Benchmark for spinel CdCr2S4 (Fd-3m)

Lattice constant a. Calculations give 10.43 Å with RPBE, 10.24 Å with r2SCAN+rVV10, 10.31 Å with DFT (PBE), 10.02 Å with DFT-LDA, 10.23 Å with vdW-DF3-opt2, 10.2 Å with vdW-DF-cx, 10.15 Å with DFT (PBEsol), 10.28 Å with PBE0, 10.27 Å with SCAN, 10.28 Å with r2SCAN meta-GGA, 10.3 Å with optB88-vdW, 10.5 Å with BLYP, 10.24 Å with optB86b-vdW and 10.17 Å with AM05. Measurements give 10.21 Å (spinel), 10.243 Å (spinel), 10.19 Å (spinel) and 10.247 Å (cubic spinel, 300 K, X-ray diffraction).